Simulation summary

| formula | space group | case | functional | remark | result | lab value |
|---|---|---|---|---|---|---|
| SiS2 | P21/c | - | PBE+D3(BJ) | - | lattice constant a 6.163 Å; b-axis length 7.710 Å; length of lattice vector c 5.825 Å; D_calc 2.281 g cm⁻³; nearest-neighbor distance averaged over all atoms 2.138 Å; cell angle beta (conventional cell) 104.1 ° | SiS2 (orthorhombic, Ibam): density 2.04 g/cm³ |
| NiTi3Si4 | Pmc2_1 | -1% (001) biaxial strain | PBE | - | lattice constant a 3.611 Å; b-axis length 9.520 Å; length of lattice vector c 6.635 Å; D_calc 4.582 g cm⁻³; nearest-neighbor distance averaged over all atoms 2.434 Å; shortest Si–neighbor distance in the first coordination shell 2.371 Å | - |
| ZrHf2Se4Te2 | P3m1 | - | r2SCAN+D3(BJ) | - | lattice constant a 3.815 Å; length of lattice vector c 19.20 Å; D_calc 6.991 g cm⁻³; nearest-neighbor distance averaged over all atoms 2.742 Å; shortest Te–neighbor distance in the first coordination shell 2.852 Å; d_max from Te to its first coordination shell 2.853 Å | - |
| Ta2O5 | Pmmn | +1.5% biaxial strain in the (100) plane | PBE | - | lattice constant a 3.826 Å; b-axis length 13.32 Å; length of lattice vector c 3.964 Å; D_calc 7.263 g cm⁻³; nearest-neighbor distance averaged over all atoms 1.909 Å; shortest O–neighbor distance in the first coordination shell 1.859 Å | unstrained Ta2O5 (phase not stated): density 8.2 g/cm³ (given as specific gravity) |
| WN | P63mc | +1% uniaxial strain along [0001] | PBEsol | - | lattice constant a 5.656 Å; length of lattice vector c 5.797 Å; D_calc 16.37 g cm⁻³; nearest-neighbor distance averaged over all atoms 2.158 Å; shortest W–neighbor distance in the first coordination shell 2.152 Å; d_max from W to its first coordination shell 2.220 Å | unstrained WN (hexagonal, P-6m2): density 15940 kg/m³, or 15.94 g/cm³ |
| Sn7Zr10 | P-31m | - | PBEsol | - | lattice constant a 8.576 Å; length of lattice vector c 5.864 Å; D_calc 7.750 g cm⁻³; nearest-neighbor distance averaged over all atoms 2.879 Å | - |
| 1T'-TaTe2 | C2/m | - | PBE+D3(BJ) | - | lattice constant a 14.50 Å; b-axis length 3.605 Å; length of lattice vector c 9.247 Å; D_calc 9.572 g cm⁻³; nearest-neighbor distance averaged over all atoms 2.739 Å; cell angle beta (conventional cell) 110.1 ° | a = 14.76, b = 3.63, c = 9.32 Å (X-ray diffraction at room temperature, on the paper's own axes), density 9.4 g/cm³ |
| Se | P3_121 | +1% (0001) biaxial strain | PBE+D3(BJ) | - | lattice constant a 4.098 Å; length of lattice vector c 5.105 Å; D_calc 5.299 g cm⁻³; nearest-neighbor distance averaged over all atoms 2.437 Å; shortest Se–neighbor distance in the first coordination shell 2.437 Å; d_max from Se to its first coordination shell 2.437 Å | unstrained Se (α, blue, hexagonal, P3121): density 4.79 g/cm³ (293 K); unstrained Se (γ, hexagonal, P3121): a = 4.36 Å |
| Ca2Mg4AsBi3 | Cm | - | PBE | - | lattice constant a 17.19 Å; b-axis length 4.686 Å; length of lattice vector c 8.116 Å; D_calc 5.057 g cm⁻³; nearest-neighbor distance averaged over all atoms 2.902 Å; cell angle beta (conventional cell) 118.0 ° | - |
| half-Heusler LiMgP | F-43m | - | PBEsol | - | lattice constant a 5.968 Å; D_calc 1.944 g cm⁻³; nearest-neighbor distance averaged over all atoms 2.584 Å; shortest P–neighbor distance in the first coordination shell 2.584 Å; d_max from P to its first coordination shell 2.584 Å | a = 6.021 Å (experimental value quoted from Pearson's Handbook) |
| AlAgCo | Pm | under an applied pressure of 2.5 GPa | PBE | - | lattice constant a 4.940 Å; b-axis length 5.286 Å; length of lattice vector c 6.609 Å; D_calc 7.542 g cm⁻³; nearest-neighbor distance averaged over all atoms 2.500 Å; ⟨dNN⟩ (Ag site, 13-fold coordination) 2.765 Å | - |
| AgNaO | F-43m | - | PBE | - | lattice constant a 5.698 Å; D_calc 5.273 g cm⁻³; nearest-neighbor distance averaged over all atoms 2.467 Å | - |
| AuInS | Cmme | - | PBE | doubtful | lattice constant a 6.211 Å; length of lattice vector c 5.813 Å; ⟨dNN⟩ (S site, 2-fold coordination) 2.327 Å | - |
| CoNiCu4 | R-3m | - | PBEsol | - | lattice constant a 3.825 Å; length of lattice vector c 18.71 Å; D_calc 7.811 g cm⁻³; nearest-neighbor distance averaged over all atoms 2.339 Å | - |
| Ti5Te4 | I4/m | under an applied pressure of 8 GPa | PBE | - | lattice constant a 9.923 Å; length of lattice vector c 3.593 Å; D_calc 7.038 g cm⁻³; nearest-neighbor distance averaged over all atoms 2.731 Å; shortest Ti–neighbor distance in the first coordination shell 2.712 Å; d_max from Ti to its first coordination shell 2.892 Å | Ti5Te4 (Ti5Te4 type, I4/m) at ambient pressure: a = 10.16, c = 3.77 Å |
| Ti3CrCN3 | Cm | -2% uniaxial strain along [001] | r2SCAN | - | lattice constant a 9.943 Å; b-axis length 3.015 Å; length of lattice vector c 5.065 Å; D_calc 5.540 g cm⁻³; nearest-neighbor distance averaged over all atoms 2.066 Å; shortest Ti–neighbor distance in the first coordination shell 2.046 Å | - |